InGeSe3 (space group P-31m) by full matrix elements in PBEsol, on HSE06's bands => full-matrix-element electron mobility 460 cm2/V·s
argutite (GeO2) by r2SCANh => low-frequency dielectric constant 12.4; vs experimental value: static permittivity 14.5 (single crystal, in the basal plane, infrared reflectance)
tetragonal Li2HgSnTe4 (space group I-42m, #121) by r2SCAN => formation enthalpy -0.58 eV/atom
hexagonal TmPdZn (space group P-62m, #189) by r2SCAN => modulus of rigidity 26 GPa, tensile modulus 73 GPa
tetragonal TbMn4Si2 (space group P42/mnm, #136) by r2SCAN => B_0 82 GPa
Ga2TeS2 (space group I41md) by r2SCAN => calculated band gap 2.48 eV
huntite-type NdGa3(BO3)4 by r2SCAN => formation enthalpy -2.58 eV/atom
Sc3BO6 (space group Cmc21) by r2SCAN => formation enthalpy -3.51 eV/atom
tetragonal Ga2SiS (space group I-42d, #122), temperature: 600, carriers: electrons, doping: 19 by r2SCAN => AMSET input longitudinal modulus 123 GPa
ScGaO3 (space group Pnma) by r2SCAN => total magnetic moment per atom 0.00 μB/atom
cubic ordered Mg0.5Cd0.5 (space group Pm-3m, #221) by r2SCAN+rVV10 => intraband plasma frequency for a-axis polarisation 8.50 eV, plasma energy along the b direction 8.50 eV, plasma energy along the c direction 8.50 eV, plasma frequency maximized over polarization directions 8.50 eV
Pb3TiO5 (space group P21) by DD-RSH-CAM with spin-orbit coupling => calculated excess of the smallest direct bandgap over the fundamental bandgap at the DD-RSH-CAM level 0.29 eV